Lu3InN (space group Pm-3m), on the lattice of Sc3InN; DFT-HSE06; near-Fermi-level density of states (DOS, window half-width ≈ 0.2 eV) 0.267 states/eV per atom
tetragonal Cs₅AgBr₄ (space group No. 139); DFT-r2SCAN; a 5.203 Å; unit-cell parameter c 36.84 Å; crystal density 3.636 g/cm³; average distance from each atom to its closest neighbor 3.656 Å
tetragonal TiCu₂ (space group No. 129); vdW-DF-C09; near-Fermi-level density of states (DOS, window half-width ≈ 0.2 eV) 0.496 states/eV per atom
LaTiGaGe2 (space group I-4m2); DFT-PBEsol; G_VRH 43.85 GPa; E_VRH 113.3 GPa; C11 148.0 GPa; C12 73.30 GPa; C13 60.15 GPa; C33 135.8 GPa
trigonal PtNiSi (space group No. 156); vdW-DF-C09; volume 13.3 Å³ per atom
monoclinic La₂AgIn₃ (space group No. 8); DFT-HSE06; E_form -0.61 eV atom⁻¹
CdO (space group F-43m); DFT-PBEsol; volume 16.3 Å³ per atom; vs measured: CdO (Fm-3m): volume 12.94 Å³/atom (diffraction)
rhombohedral TaWTi₂C₄ (space group No. 160); PET-OMAD-S (machine-learned potential); lowest ω_opt(Γ) (< 0 if imaginary) 80.83 cm-1
tetragonal HfTiSi₂O₈ (space group No. 119); r2SCAN0+SOC; volume 10.1 Å³ per atom
Ti4SiO (space group P2/m); MACE-MPA-0 (machine-learned potential) (remark: without LO-TO splitting); top zone-centre optical mode 488 cm-1
rhombohedral Mg₃In₂O₆ (space group No. 160); r2SCAN+D3(BJ)-ATM; E_form -2.36 eV atom⁻¹
hexagonal CeTeH (space group No. 194); DFT-PBEsol; volume 20.4 Å³ per atom
tetragonal Ti₂Sn (space group No. 139), in the unit cell of Hf₂Sn; DFT-r2SCAN (remark: without LO-TO splitting); top zone-centre optical mode 207 cm-1
tetragonal Ba₂VO₄ (space group No. 139), +3% biaxial strain in (100), no Poisson relaxation; PBEsol+DMFT; calculated energy band gap 0.00 eV
monoclinic Ag₆AsPS₈ (space group No. 6); DFT (LDA) (remark: doubtful: it includes the strain energy of another functional's geometry); E_form -0.17 eV atom⁻¹
tetragonal K₂NaNbO₄ (space group No. 82); DFT-PBEsol; εs 6.4
HgCdSeTe (space group I212121); PET-OMAD-S (machine-learned potential); E_form -0.30 eV atom⁻¹
cubic Ir₂SnPb₃ (space group No. 224), +1.5% [001]/[110] shear strain; DFT-PBEsol; lowest ω_opt(Γ) (< 0 if imaginary) 47.66 cm-1
orthorhombic SnSi₃ (space group No. 63); SCAN+rVV10; calculated energy band gap 0.42 eV
tetragonal MgAlGaSnAs₄ (space group No. 82); DFT-PBEsol; calculated energy band gap 0.69 eV
PtAu2Al (space group I-4m2); MACE-MPA-0 (machine-learned potential) (remark: without LO-TO splitting); top zone-centre optical mode 153 cm-1
tetragonal Mg₈Cu₂AlZn (space group No. 89); r2SCAN+D3(BJ); volume 18.4 Å³ per atom
monoclinic Cd₄HgSSeTe₃ (space group No. 8); DFT-r2SCAN; E_form -0.56 eV atom⁻¹
rhombohedral Zn₂AlGa₃O₈ (space group No. 166); DFT-PBEsol; volume 10.1 Å³ per atom
monoclinic MgMoO₄ (space group No. 15); AM05; electron band mass 4.18 mₑ
cubic MgY₃O (space group No. 221); MACE-MPA-0 (machine-learned potential); longitudinal wave speed cL in a polycrystal 5.356 km s⁻¹; isotropic aggregate VS 3.056 km s⁻¹; Debye temperature derived from elastic moduli 356.8 K
tetragonal Ba₃Ti₂S₆ (space group No. 139), (001) biaxial strain, ε = +0.5%; DFT-HSE06; net magnetic moment μ 0.18 μ_B/atom
monoclinic Ba₂SiGeO₆ (space group No. 4); DFT-r2SCAN; calculated Eg (direct) 4.616 eV
rhombohedral InAl₄P₄As (space group No. 160); DFT-PBEsol; C13 43.35 GPa; C33 152.5 GPa; C44 36.07 GPa; νH 0.279; Vickers hardness predicted by an empirical model 6.210 GPa; longitudinal wave speed cL in a polycrystal 6.470 km s⁻¹
hexagonal Cd₂SSe (space group No. 186); PET-OMAD-S (machine-learned potential); E_form -0.59 eV atom⁻¹
rhombohedral CuSnS₃ (space group No. 148), uniaxial [0001] strain of -1.5%; HSE06+D3(BJ); near-Fermi-level density of states (DOS, window half-width ≈ 0.2 eV) 0.503 states/eV per atom
chalcopyrite LiInTe₂; DFT-r2SCAN; a 6.492 Å; unit-cell parameter c 12.67 Å; crystal density 4.688 g/cm³; average distance from each atom to its closest neighbor 2.779 Å; smallest first-neighbour distance of indium 2.808 Å; first-shell In bond distance (max.) 2.808 Å; vs measured: a = 6.398, c = 12.46 Å, density 4.87 g/cm³ (tetragonal)